Computed values

trigonal NaLiTa2O4 (P-3m1), ε_biax = -0.8% in the (0001) plane | DFT (PBEsol) | energy relative to the unstrained cell 2.098 meV/atom | mean in-plane stress, positive in tension -4.394 GPa
rhombohedral LiMnPO4 (R-3) | DFT (PBEsol) (remark: not the ground state) | volume 11.8 Å³ per atom [measured: LiMnPO4 (Pnma): volume 10.81 Å³/atom (diffraction)]
GaS, nanosheet, in-plane uniaxial ε = +1.5%, ⊥ shortest lattice translation | PBE+SOC | electron affinity 3.78 eV
orthorhombic Zr2HfSiO8 (Cmmm) | MACE-MPA-0 (machine-learned potential) | formation energy -3.25 eV per atom